CoPt3 intermetallic (Pm-3m) by optB86b-vdW -> magnetic moment 0.72 μB per atom [lab value: saturation moment per atom = 0.7 μB]
Y5Sn3 intermetallic (P6_3/mcm) by r2SCAN -> magnetic moment 0.05 μB per atom
CdI2-type CoBr2 by optB86b-vdW (remark: in its own antiferromagnetic order) -> magnetic moment 0.00 μB per atom
MnPd intermetallic (Pm-3m) by HSEsol (remark: in its own antiferromagnetic order) -> magnetic moment 0.00 μB per atom
LiGdF4 (I41/a) by HSE06+D3 (remark: in its own antiferromagnetic order) -> magnetic moment 0.00 μB per atom
cubic Nb3Sn by RPBE -> magnetic moment 0.00 μB per atom
C15 Laves phase TaV2 by vdW-DF3-opt2 -> magnetic moment 0.00 μB per atom
NbCo3 intermetallic (P6_3mc) by rev-vdW-DF2 -> magnetic moment 0.47 μB per atom [lab value: NbCo3 (C15, Fd-3m): saturation moment per atom = 0.128 μB]